Calculated properties

Co4Ga3Ge (space group R3); r²SCAN; E_f: -0.11 eV per atom
BiGeSbO₆ (space group P312); r²SCAN; E_f: -1.61 eV per atom
B2 PdSc; r²SCAN; E_f: -0.91 eV per atom; vs measured: formation enthalpy -178 kJ/mol, or -0.925 eV per atom (give or take 0.023, by direct synthesis calorimetry)
AgPtLa (space group Cmcm); PBEsol; E_f: -0.69 eV per atom
In₂MgTe₄ (space group I4̄); HSE06; E_f: -0.63 eV per atom
Na2WO4 (space group Fd-3m); r2SCANh; E_f: -2.32 eV per atom; vs measured: formation enthalpy -1545 kJ/mol (reaction calorimetry)
PtSeS (space group P3m1); r2SCAN+rVV10; E_f: -0.43 eV per atom
MoPd3 (space group R-3m); r²SCAN; E_f: -0.03 eV per atom
MgHgSi2P4 (space group I-4); r2SCAN+rVV10; E_f: -0.32 eV per atom
Zn₂CdSrO₄ (space group I4̄2m); r²SCAN; E_f: -1.76 eV per atom
AlCo₂Na₃O₆ (space group C2/m); r2SCAN+U; E_f: -1.98 eV per atom
ThGeTe (space group I4/mmm); r2SCAN+rVV10; E_f: -1.15 eV per atom
Ga₂Se₅ (space group I4/m); r²SCAN; E_f: -0.46 eV per atom
ZnSm₃O (space group Cmcm); r²SCAN; E_f: -1.39 eV per atom
zinc-blende InAs; HSEsol; E_f: -0.34 eV per atom; vs measured: formation enthalpy -58.6 kJ/mol (298 K)
MgAl2O4 spinel (space group Fd-3m); r2SCAN0; E_f: -3.32 eV per atom; vs measured: formation enthalpy -2300.3 kJ/mol, or -3.4059 eV/atom (spinel, 298 K)
HgGeS (space group P2₁/m); r2SCAN+rVV10; E_f: -0.12 eV per atom
ordered Hf₀.₅Zr₁.₅N (space group P3̄m1); r²SCAN; E_f: -1.35 eV per atom
Sc₂Cu₂O₅ (space group Pna2₁); r2SCAN+U; E_f: -2.53 eV per atom
TiGeSi (space group C2/c); r²SCAN; E_f: -0.43 eV per atom
InTe (space group R3m); HSE06+D3; E_f: -0.37 eV per atom; vs measured: InTe (I4/mcm): formation enthalpy -71.2 kJ/mol (298.15 K, direct synthesis in a calorimetric bomb)
Ga6MoO12 (space group R-3); r²SCAN; E_f: -1.98 eV per atom
V₂Ba₃O₃S₄ (space group P6₃); r2SCAN+rVV10; E_f: -2.44 eV per atom
Ag2HgSiSe2S2 (space group P1); r2SCANh; E_f: -0.41 eV per atom
NiCrO₄·H₂O (space group C2/c); r2SCAN+U; E_f: -1.41 eV per atom
SnSe2 (space group R-3m); r2SCAN+rVV10; E_f: -0.44 eV per atom; vs measured: SnSe2 (P-3m1): formation enthalpy -124.7 kJ/mol (298 K)
Al₃PdTa₂ (space group P6₃/mmc); r²SCAN; E_f: -0.58 eV per atom
Zn₂CuBO₄ (space group I4̄2m); HSE06; E_f: -1.60 eV per atom
La3Ag11 (space group Immm); r2SCAN+rVV10; E_f: -0.20 eV per atom
GeTeSe (space group P2₁/c); r2SCAN+D4; E_f: -0.15 eV per atom
CoNb₄P (space group P4/mcc); r²SCAN; E_f: -0.45 eV per atom
AuAgTe₄ (space group P2/c); r2SCAN+rVV10; E_f: -0.08 eV per atom